Calculated properties

r2SCAN+rVV10 gives monoclinic Sr2P2Se6 (P21/c) a density of 4.43 g/cm³, an energy above competing phases of -154 meV/atom and a cohesive energy of 3.86 eV/atom.
As measured, Ba6Fe8S15 (I4/m) has a volume of 23.01 Å³/atom (diffraction). r2SCAN+rVV10 predicts that tetragonal Ba6Fe8S15 (I4/m) has a volume of 22.9 Å³ per atom.
r2SCAN+rVV10 predicts that the V_Te^0 defect in triclinic Ba4Ge2Te5Se3 (P1) (Te-rich chemical potentials) has a formation energy of 1.01 eV.
r²SCAN predicts that ScGaN2 (P3m1) has a shear modulus of 94 GPa and a Young's modulus of 240 GPa.